First-principles data

Na in P63/mmc by r²SCAN -> volume 37.7 Å³ per atom [lab value: volume 37.81 Å³/atom (5 K, diffraction)]
hexagonal InGaO3, uniaxially strained by +0.8% along [0001] by PET-OMat-S (machine-learned potential) -> volume 12.1 Å³ per atom [lab value: unstrained InGaO3 (P63/mmc): volume 11.42 Å³/atom (diffraction)]
LiO3Br in No. 160 by PBE+D3 -> volume 16.1 Å³ per atom
BAlN2 in No. 160 by PET-OMAD-S (machine-learned potential) -> volume 8.2 Å³ per atom
antifluorite Rb2Te in No. 225, uniaxially strained by -2% along [001] by PET-OMAD-S (machine-learned potential) -> volume 49.5 Å³ per atom
half-Heusler TiNiSn by PBEsol -> volume 16.8 Å³ per atom [lab value: volume 17.44 Å³/atom (diffraction)]
Au2Pb in Fd-3m by PBE -> volume 22.2 Å³ per atom [lab value: volume 20.75 Å³/atom (diffraction)]
hcp Sc in P63/mmc by AM05 -> volume 23.8 Å³ per atom [lab value: volume 25.00 Å³/atom (diffraction)]
LiAlGe in No. 129 by PET-OMat-S (machine-learned potential) -> volume 18.4 Å³ per atom [lab value: LiAlGe (F-43m): volume 17.81 Å³/atom (293 K, diffraction)]
Ge3Si in No. 115, uniaxially strained by +3% along [001] by r²SCAN -> volume 22.4 Å³ per atom
SnCdSe2 in No. 166 by LDA -> volume 23.5 Å³ per atom
Ta3V in No. 225 by PBEsol -> volume 16.6 Å³ per atom
CsK3I4 in No. 221 by PBE -> volume 50.6 Å³ per atom
RbKH2 in P4/mmm by TPSS -> volume 25.3 Å³ per atom
Al4AsSb3 in No. 115 by PBEsol -> volume 27.6 Å³ per atom
zinc-blende AlP in F-43m by PBE -> volume 20.9 Å³ per atom
InBN2 in No. 115, -2% biaxial strain parallel to (001) by PBE+D3 -> volume 9.8 Å³ per atom
w-AlN, external pressure of 6 GPa by PET-OMAD-S (machine-learned potential) -> volume 10.2 Å³ per atom [lab value: AlN (P63mc) at ambient pressure: volume 10.43 Å³/atom (diffraction)]
Be2TeSe in P-4m2 by rSCAN -> volume 19.8 Å³ per atom
sinoite (Si2N2O) by PBEsol -> volume 12.0 Å³ per atom [lab value: volume 11.82 Å³/atom (diffraction)]
cristobalite-type BPO4 in No. 82, +3% biaxial strain parallel to (100) by PET-OMAD-S+D3(BJ) (machine-learned potential) -> volume 11.0 Å³ per atom [lab value: unstrained BPO4 (I-4): volume 10.38 Å³/atom (diffraction)]
L1₂-ordered AgPt3 by optB88-vdW -> volume 16.2 Å³ per atom [lab value: volume 14.83 Å³/atom (diffraction)]
AlB2-type MgB2 in No. 191 by PBEsol -> volume 9.5 Å³ per atom [lab value: volume 9.68 Å³/atom (diffraction)]
rutile SnO2 in P42/mnm, +1.5% biaxial strain in the (001) plane by PBEsol -> volume 12.5 Å³ per atom [lab value: unstrained SnO2 (P42/mnm): volume 11.92 Å³/atom (diffraction)]